DFT results

When La4CuPtO8 (Cmmm, no. 65) is calculated with PBEsol, the theoretical band gap is 0.0 eV.

When the KO3Br (11-20) surface (R3m, no. 160) (15.1 Å thick film) is calculated with PBEsol, the ionization potential is 6.4 eV.

We ran HSEsol on MnPSe3 (R-3) (remark: not the ground state) and found that its net magnetic moment is 1.0 μB per atom.

We ran HSEsol on a (0001) slab of quartz (silica) (P3221, no. 154) (5.5 Å thick film) and found that its theoretical smallest direct gap is 5.103 eV. Experimentally, bulk SiO2 (P42/mnm) has an optical gap of 8.75 eV (single crystal, 290 K, optical absorption threshold).

When the CuPt-ordered In0.5Ga0.5Sb (11-20) surface (6.7 Å thick film) is calculated with PBEsol, the surface energy is 0.5 J/m².

We ran PBE on the rutile-type zinc fluoride (110) surface (6.8 Å thick film) and found that its surface energy is 0.3 J/m².

We ran LDA on a (111) slab of diamond (carbon) (16.4 Å layer with hydrogen surface passivation) and found that its theoretical smallest direct gap is 2.726 eV. Experimentally, bulk C (diamond, Fd-3m) has a smallest direct gap of 7.3 eV (Γ25'v to Γ15c).

When Li3NbTe2S2 (Cmm2, no. 35) is calculated with PBEsol, the formation energy is -0.9 eV per atom.

When the B1 barium telluride (110) surface (19.7 Å thick film) is calculated with PBE, the electron affinity is 2.7 eV. In the lab, BaTe (cubic, Fm-3m) shows an electron affinity of 1.43 eV (298 K).

We ran r2SCAN on substitutional Mg on the Cr site in NaCrSe2 (R-3m, no. 166) (dopant: Mg, 14.3%) (remark: doubtful: the moment doesn't fit the electron count, so bands are partly filled on this k-mesh) and found that its net spin moment of the cell is 17.22 μB and its largest spin moment on one atom is 2.952 μB.

When the ordered Cd0.5Zn0.5Se (11-20) surface (R3m, no. 160) (4.1 Å thick film) is calculated with AM05, the ionization potential is 5.8 eV.

When the IrCuAl4 (11-20) surface (R-3m, no. 166) (6.2 Å thick film) is calculated with PBE, the theoretical band gap is 0.0 eV.

We ran PBE on a sheet of WZrSe4 and found that its work function is 5.5 eV.

We ran SevenNet-l3i5 (machine-learned potential) on NbMoS4 (C2/m, no. 12) (remark: doubtful: it includes the strain energy of another functional's geometry) and found that its formation energy is -0.9 eV per atom.

We ran PBE on substitutional Bi on the Te site (site 2 of 4) in TiPtSe2Te2 (P3m1, no. 156) (dopant: Bi, 25%) and found that its density of states within about 0.4 eV of the Fermi level is 0.466 states/eV per atom.

When Si7C (P-43m, no. 215) is calculated with r2SCAN, the density of states within about 0.4 eV of the Fermi level is 0.065 states/eV per atom, the highest zone-centre vibration of the computed cell is 592.2 cm⁻¹ and the energy of mixing from C and Si in the Fd-3m structure is 170.3 meV/atom.